## LuOH [R-3m]
r2SCAN results
density: 9.113 g/cm³
mean distance to the nearest neighbour: 2.190 Å
lattice constant a: 3.669 Å
lattice constant c: 18.00 Å
mean distance from the Lu site to its 8 nearest neighbours: 2.255 Å

## spinel ZnGa$_{2}$O$_{4}$ [Fd-3m], uniaxial [111] strain of -0.5%
r²SCAN+D3(BJ)-ATM results
lowest optical phonon at the zone centre (negative if imaginary): 133.1 cm⁻¹
mean electronic relative permittivity: 3.830
long-wavelength refractive index (mean over directions): 1.957
birefringence (extraordinary less ordinary index): -0.005
measured: unstrained ZnGa2O4 (Fd-3m): electronic permittivity = 3.78 (single crystal, infrared ellipsometry); unstrained ZnGa2O4 (spinel, Fd-3m): refractive index = 1.948 (single crystal, at 600 nm, ellipsometry)

## ScGaWO$_{6}$ [P-31c]
PBEsol results
volume: 10.8 Å³ per atom

## InAsS$_{4}$ [I-4]
HSE06+BSE results
binding energy of the lowest direct exciton: 0.748 eV
energy of the lowest bright exciton: 3.131 eV
refractive index at 589 nm with excitons: 2.566

## InAl$_{2}$B$_{2}$N$_{5}$ [Imm2], uniaxial [001] strain of +3%
r2SCAN results
remark: without LO-TO splitting
highest zone-center phonon frequency: 936 cm⁻¹

## In$_{3}$Ga$_{3}$SbAs$_{5}$ [Pmm2]
PBEsol results
remark: without LO-TO splitting
highest zone-center phonon frequency: 239 cm⁻¹

## Ta$_{2}$W [I4/mmm]
EAM (force field) results
volume: 17.2 Å³ per atom

## Be$_{2}$Cd$_{2}$SeTe$_{3}$ [Fmm2]
r2SCAN results
density: 5.428 g/cm³
mean distance to the nearest neighbour: 2.467 Å
lattice constant a: 8.313 Å
lattice constant b: 8.388 Å
lattice constant c: 12.36 Å
mean distance from the Be site to its 4 nearest neighbours: 2.454 Å

## CdZn$_{2}$Se$_{2}$Te [P3m1]
HSE06 results
formation energy: -0.70 eV per atom

## α′-Ga$_{2}$S$_{3}$ [Cc], under biaxial strain of +2.4% in the (001) plane, other dimensions fixed
HSE06 results
theoretical smallest direct gap: 2.886 eV
measured: unstrained Ga2S3 (Cc): band gap = 3.2 eV

## Y$_{2}$Fe$_{4}$Si$_{3}$Ge [Amm2], (001) in-plane biaxial strain of -1.2%
WC results
density of states within about 0.2 eV of the Fermi level: 0.916 states/eV per atom

## β-Co$_{2}$As$_{2}$O$_{7}$, at p = 10 GPa
HISS results
largest spin moment on one atom: 2.714 μB